Q: What does DD-r2SCANH with spin-orbit coupling give for BaLuAgSe3 (Cmcm, No. 63)?
A: The computed bandgap energy is 2.4 eV.

Task: estimate the r²SCAN result for LiZrNiIn (F-43m, No. 216).
Answer: density 7.17 g/cc, E_hull (compound itself excluded from the hull) 15 meV atom⁻¹ and cohesion energy 4.04 eV/atom

Q: What does r²SCAN give for La8Sc8SbAsSe20Br2 (P1, No. 1)?
A: The r2SCAN high-frequency relative permittivity is 8.54.

Task: estimate the the study of doping limits (r2SCAN, against HSE06's band edges) result for Ba4GeSe2 (I-42d, No. 122).
Answer: Fermi-level limit for hole doping, measured upward from the top of the valence band 0.39 eV and n-type dopability limit below the conduction-band minimum (CBM) -0.01 eV

Task: estimate the r²SCAN result for PrRh4Hg2B2 (P6/mmm, No. 191).
Answer: weighted surface energy of the Wulff shape 0.91 J m-2, surface area fraction of the dominant form on the equilibrium crystal shape 54 %, flatness of the Wulff construction 2.4, elongation of the equilibrium crystal habit 1, Wulff shape sphericity Ψ 0.79 and ΔE_f (5 nm particle) -0.401 eV/atom

Task: estimate the r2SCAN+rVV10 result for Zn6In5GaAs6Te6 (Pm, No. 6).
Answer: density 5.64 g/cc, E_hull (compound itself excluded from the hull) 14 meV atom⁻¹ and cohesion energy 2.93 eV/atom

Q: What does r²SCAN give for TaMnCo2 (Fm-3m, No. 225)?
A: The largest atomic magnetic moment is 3.56 μ_B, the μ_0M_s is 1.33 T, the magnitude of the spin polarisation of the Fermi-level density of states is 81 % and the energy gain of the FM state over the most stable alternative spin configuration is 115 meV per magnetic atom.

Q: What does r²SCAN give for Y3O4 (Cmcm, No. 63)?
A: The surface energy for the energetically favored orientation and termination is 0.92 J m-2 and the electron work function for the energetically most favorable surface orientation and termination is 3.08 eV.

Task: estimate the r²SCAN result for Rb3LaIrO6 (R-3c, No. 167).
Answer: B_0 47 GPa

Q: What does r²SCAN give for YCu2Al3 (P6/mmm)?
A: The elastic shear modulus is 78 GPa and the Young's modulus (Y) is 188 GPa.

Q: What does r²SCAN give for a (100)-oriented surface of ordered Sn0.75Ge0.25O2 (Cmmm, No. 65)?
A: The E_vac − E_VBM is 7.9 eV.

Q: What does r²SCAN give for Ba10(O2)(PO4)6 (P-1, No. 2)?
A: The elastic shear modulus is 30 GPa and the Young's modulus (Y) is 77 GPa.

Q: What does r²SCAN give for V4Ir (I4/m, No. 87)?
A: The elastic shear modulus is 102 GPa and the Young's modulus (Y) is 268 GPa.

Task: estimate the r²SCAN result for Mn9Cu2Al5 (P4/mmm, No. 123).
Answer: mean atomic volume 14 Å³/atom

Q: What does r²SCAN give for B2 TmIr (no spin)?
A: The density is 15.88 g/cc and the D(E_F) is 0.344 per eV per atom.

Q: What does r²SCAN give for LaYNiGa2 (Cmcm, No. 63)?
A: The net magnetic moment μ is 0.0 Bohr magnetons per atom.

Task: estimate the r2SCAN+rVV10 result for K3(N3)S (Pnma, No. 62).
Answer: computed bandgap energy 1.9 eV

Q: What does r²SCAN give for HfPt6Ag (P4/mmm, No. 123)?
A: The B_0 is 232 GPa.

Task: estimate the r2SCAN+U result for FeAlV2O8 (C2/m, No. 12).
Answer: density 3.82 g/cc and E_hull (compound itself excluded from the hull) 12 meV atom⁻¹

Task: estimate the r²SCAN result for NbFeAl (Imma, No. 74).
Answer: mean E_vac for a set of vacancies 2.68 eV

Q: What does r²SCAN give for Mg3BN3 (P63/mmc, No. 194)?
A: The mean atomic volume is 12 Å³/atom.
When it is measured, the volume is 12.46 Å³/atom (diffraction).

Q: What does GGA-PBEsol give for MgTeO3 (Pnma, No. 62)?
A: The mean atomic volume is 12 Å³/atom.

Task: estimate the r²SCAN result for interstitial O in Zr3Zn (Pm-3n).
Answer: interstitial oxygen binding energy 4.68 eV, V(host + one O atom) − V(host) 11.8 Å^3 and M_tot(host cell + one O atom) − M_tot(host cell) 0.00 μ_B

Q: What does r²SCAN give for Ni8In7SnO24 (R3, No. 146)?
A: The largest atomic magnetic moment is 1.36 μ_B, the μ_0M_s is 0.25 T, the magnitude of the spin polarisation of the Fermi-level density of states is 100 % and the energy gain of the FM state over the most stable alternative spin configuration is 12 meV per magnetic atom.

Task: estimate the r²SCAN result for TaFeIr2Al2 (P-3m1, No. 164).
Answer: density 13.22 g/cc, E_hull (compound itself excluded from the hull) 74 meV atom⁻¹, cohesion energy 6.35 eV/atom and D(E_F) 0.39 per eV per atom

Task: estimate the r²SCAN result for the (210) surface of TaIrB (Pnma).
Answer: work function φ 4.7 eV

Task: estimate the HSEsol result for Mg26GeSe27 (F-43m).
Answer: computed band gap in the presence of spin-orbit coupling 1.91 eV, density 3.35 g/cc and E_hull (compound itself excluded from the hull) 50 meV atom⁻¹

Q: What does HSE give for rhombohedral LaFeO3 (R-3c, No. 167)?
A: The formation energy from the elements is -2.7 eV/atom.
Measurements on LaFeO3 (Pnma) find a formation enthalpy of -2.848 eV/atom (298 K).

Q: What does GGA-PBEsol give for a (11-20)-oriented surface of Al5GeP4 (R3m, No. 160)?
A: The specific surface energy is 0.9 J m-2.

Task: estimate the a search for surface states (r2SCAN) result for Mg2TeS (P-4m2) (remark: may differ on a face or cut of like energy).
Answer: computed part of the energy gap E_g taken up by surface states 0.00 eV, computed band gap narrowing due to occupied surface states 0.00 eV and computed extension of empty surface states into the gap from the conduction band edge 0.00 eV

Task: estimate the r²SCAN result for LaBi3O4S2 (Pm, No. 6).
Answer: mean atomic volume 19 Å³/atom

Task: estimate the r2SCAN+rVV10 result for a (131)-oriented surface of Bi2MgTe4 (Cmc21, No. 36) (remark: perhaps lowered by a distortion).
Answer: specific surface energy 0.4 J m-2